Simulation summary

Formula & Space group & Theory & Volume [Å³ per atom] & experiment \\
\hline
AlV(P2O7)2 & P-1 & r2SCAN+rVV10 & 12.0 & - \\
AgTh2V3O12 & I4_1/amd & r2SCAN & 14.5 & - \\
ZrTiO4 & I-4m2 & r2SCAN+rVV10 & 12.8 & - \\
CsMn3WSi8O24 & P2 & r2SCAN & 13.9 & - \\
AuGaTe2 & I-42d & r2SCAN+rVV10 & 29.7 & - \\
Ni4Al7Se2 & R-3m & r2SCAN & 16.4 & - \\
h-magnesium monoxide & P6_3/mmc & r2SCAN & 11.0 & MgO (Fm-3m): volume 9.34 Å³/atom (diffraction) \\
TaMo2Te4 & P-1 & r2SCAN & 26.8 & - \\